DFT results

1. γ-gallium monoselenide (space group No. 160): r2SCAN+rVV10 calculated largest gap near E_F 1.425 eV, calculated gap between the highest occupied and lowest unoccupied levels 1.425 eV; vs experimental value: band gap = 2.1 eV (Photoluminescence)
2. YGa3Al2 (space group P-3m1), (10-10) surface, 3.9 Å film: hybrid DFT (HSE06) (remark: doubtful) electronic density of states near the Fermi level (within about 0.2 eV) 0.315 states/eV per atom
3. B20 nickel monosilicide, Mn atom occupying a Si lattice site, 1 in every 16 substituted: DFT (PBEsol) substitution energy -0.30 eV
4. BiRh6Mg5, (010) surface slab, film thickness ~13 Å, {110}-oriented with respect to the parent cubic axes, Zn in place of the outermost Mg: DFT (r2SCAN) WF 4.65 eV
5. AuPdYMg (110) (space group No. 216), 11.9 Å thick layer: PET-OMAD-S (machine-learned potential) E_surf 0.99 J/m²
6. Sr2PtNiO6 (space group R-3), neutral Pt-on-Ni antisite, 40-atom cell, from the pure elements: optPBE-vdW (remark: doubtful: it includes the strain energy of another functional's geometry) energy of formation 1.10 eV
7. In3YMg2 (100) (space group No. 65), 4.5 Å thick layer: DFT (r2SCAN) WF 3.61 eV
8. Al4PdY5 (space group No. 123): PET-MAD-S 1.6 (machine-learned potential) bulk modulus B_0 65 GPa
9. GaFe4Ge3 (space group No. 146), neutral interstitial B, calculated in a cell of 32 atoms: DFT (PBEsol) electronic density of states near the Fermi level (within about 0.4 eV) 0.811 states/eV per atom, near-E_F spin polarization -44.29 %, total magnetic moment per cell 17.12 Bohr magnetons, largest local magnetic moment (spin contribution) 1.607 Bohr magnetons
10. InSc5YN7 (space group No. 8), neutral Sc vacancy (site 4 of 5), calculated in a cell of 28 atoms: DFT (PBEsol) (remark: doubtful) total magnetic moment per cell 0.289 Bohr magnetons, largest local magnetic moment (spin contribution) 0.074 Bohr magnetons
11. Ni4PtFe3 (space group No. 139), neutral Pt vacancy, calculated in a cell of 32 atoms: DFT (r2SCAN) average outward movement of the atoms coordinating the defect site -0.058 Å, max. displacement of host atoms 0.121 Å
12. CsClF (110) (space group No. 139), 9.0 Å thick layer: DFT (PBEsol) E_surf 0.10 J/m²
13. Nb3Si2 (space group No. 127), Zr atom occupying a Nb lattice site (6-fold site), 1 in every 18 substituted: vdW-DF2 electronic density of states near the Fermi level (within about 0.4 eV) 0.589 states/eV per atom
14. AuCoIr2La6 (space group No. 146): DFT (PBEsol) electronic density of states near the Fermi level (within about 0.4 eV) 0.800 states/eV per atom
15. AlNiHf4 (space group No. 97), neutral Al on the Ni site, supercell size: 24 atoms, reference: pure elements: DFT (r2SCAN) energy of formation 0.04 eV
16. InPd4Mn3 (space group No. 139): DFT (PBEsol) electronic density of states near the Fermi level (within about 0.4 eV) 0.410 states/eV per atom, largest local magnetic moment (spin contribution) 3.905 Bohr magnetons
17. VSc2AsO8 (space group No. 119): hybrid DFT (HSE06) unit cell dimension a 6.765 Å, c lattice constant 6.119 Å, D_calc 4.078 g/cm³, average nearest-neighbor distance 1.766 Å, average nearest-neighbor distance around Sc (CN = 8) 2.241 Å
18. Pd4In3 (space group R-3), Zn substituting for In, 1 in 12: DFT (PBEsol) substitution energy 0.10 eV
19. Pt5Ge (space group No. 12): r2SCAN+SOC electronic density of states near the Fermi level (within about 0.4 eV) 0.687 states/eV per atom
20. GeS2 (space group I-42d), Te substituting for S, 5% Te: PBEsol+D3(BJ) calculated largest gap near E_F 1.996 eV, calculated gap between the highest occupied and lowest unoccupied levels 1.996 eV; vs experimental value: undoped GeS2 (amorphous): optical gap = 3.2 eV (298 K, approximate)
21. Nb5Ba2O9 (space group No. 123): PBEsol+DMFT maximum dynamically screened moment of a d shell in the paramagnetic state 0.147 Bohr magnetons, instantaneous d-shell moment (maximum over sites) 1.551 Bohr magnetons
22. InPdTi, (10-10) surface slab, ~8 Å thick, outermost In replaced by Zn: DFT (r2SCAN) WF 4.77 eV
23. ZnHf2 (100) (space group No. 139), 6.4 Å thick layer: r2SCAN+SOC (remark: doubtful: it includes the strain energy of another functional's geometry) E_surf 2.15 J/m²
24. NbRbS3 (space group No. 8), Bi atom occupying a S lattice site (site 3 of 4), 1 in every 18 substituted: DFT (LDA) total magnetic moment per cell 1 Bohr magnetons, largest local magnetic moment (spin contribution) 0.506 Bohr magnetons
25. Pd9PtNb2 (space group No. 123), In atom occupying a Pd lattice site (site 3 of 4), 1 in every 18 substituted: DFT (r2SCAN) unit cell dimension a 3.989 Å, c lattice constant 11.68 Å, ⟨d⟩ from the doped site to its 12 NNs 2.799 Å, per-atom volume change ΔV/V_0 1.762 %
26. Sc8C2N3 (110) (space group No. 12), 16.6 Å thick layer: PET-OMAD-S (machine-learned potential) E_surf 1.32 J/m²
27. CuAuPd4 (101) (space group No. 123), 10.7 Å thick layer: DFT (r2SCAN) WF 4.84 eV
28. Pb2GeBr6 (space group No. 162), two-dimensional (2D) nanosheet, N = 4 layers: DFT (LDA) E_vac − E_VBM 6.45 eV
29. ZrTeSe4 (space group C2/m): MACE-MPA-0+D3(BJ) (machine-learned potential) isotropic shear modulus μ (Hill approximation) 13.73 GPa, Hill-averaged Young's modulus 35.46 GPa, ν (Hill average) 0.291
30. Al4CuNiCo2 (space group No. 25), Pt atom occupying a Co lattice site (site 2 of 2), 1 in every 8 substituted: DFT (r2SCAN) electronic density of states near the Fermi level (within about 0.4 eV) 0.380 states/eV per atom
31. In6PtSr2 (space group No. 164): SCAN+rVV10 (remark: doubtful: it includes the strain energy of another functional's geometry) enthalpy of formation -0.58 eV per atom
32. GaRhRuTa (100) (space group No. 119), 4.1 Å thick layer: PET-OMAD-S (machine-learned potential) E_surf 2.21 J/m²